Crystal	Space group	Case	Functional	Remark	Result	experiment
GeHfO4	P21/m	+1.5% uniaxial strain along [100]	PBEsol	doubtful: the cell may not be fully relaxed	avg. transverse strain εT 0.077 %	-
beta-carborundum	-	-	LDA	doubtful: it includes the strain energy of another functional's geometry	ΔE (vs. P-6m2 phase) -570.3 meV per atom	-
ThCr2Si2-type LaCo2P2	I4/mmm	-	PBEsol	-	DOS near EF (about ±0.2 eV) 0.749 states/eV per atom; spin polarization around the Fermi energy 36.55 %; largest single-site spin moment (m_max) 0.374 Bohr magnetons	ordered moment 0.44 μB (tetragonal ThCr2Si2-type, for Co, neutron powder diffraction)
SiO2 (silicon(IV) oxide)	Fddd, no. 70	under biaxial strain of +0.5% in the (001) plane	BLYP	-	atomic volume 14.4 A^3/atom	unstrained SiO2 (P3221): volume 12.55 Å³/atom (diffraction)
SSe3SnV	P3m1, no. 156	using the VPtSSe3 cell parameters	rev-vdW-DF2	-	average nearest-neighbor distance 2.549 Å; average of the 6 shortest interatomic distances from the Sn site 2.659 Å	-
In2Ga6Se5S3	P3m1	at 1.5 GPa	PBE+D3(BJ)	-	a-axis lattice constant 3.740 Å; lattice constant c 31.11 Å; mass per unit volume 5.019 g/cm³; average nearest-neighbor distance 2.461 Å; shortest bond length from In to its first coordination sphere 2.496 Å; largest In–ligand distance in the first coordination shell 2.597 Å	-
Rh	Fm-3m	at 2.5 GPa	r2SCAN	-	theoretical energy band gap 0.00 eV	Rh (Fm-3m) at ambient pressure: band gap 0 eV (a metal, no gap)
Al2NP	P3m1, no. 156	-	PBEsol	-	c44 48.96 GPa; VRH Poisson's ratio 0.295; empirical-model Hv 8.367 GPa; longitudinal wave velocity of the polycrystalline aggregate 8.328 km s⁻¹; vt (polycrystal) 4.489 km s⁻¹; Debye temperature from elastic wave velocities 605.8 K	-
Fe5W3	Im-3m	-	EAM (force field)	-	lowest q = 0 optical phonon frequency ν_opt (minus sign if imaginary) 104.1 cm⁻¹	-
MoSe2	-	sheet, +1% biaxial strain in its plane	r2SCAN	-	energy difference ΔE with respect to the unstrained lattice 2.634 meV per atom; mean in-plane 2D stress (positive = tensile) 1.410 N/m	-
WO2F2 (tungsten dioxydifluoride)	Pmc2_1, no. 26	under biaxial strain of -1% in the (100) plane	LDA	-	orientationally averaged effective hole mass (harmonic average) 1.541 m_0; energy difference ΔE with respect to the unstrained lattice 3.083 meV per atom; direction-averaged in-plane stress σip (positive for tension) -2.805 GPa	-
AlB2	P6/mmm	-4.5% biaxial strain in the (0001) plane	r2SCAN	-	DOS near EF (about ±0.2 eV) 0.118 states/eV per atom; energy difference ΔE with respect to the unstrained lattice 78.95 meV per atom; direction-averaged in-plane stress σip (positive for tension) -36.20 GPa	-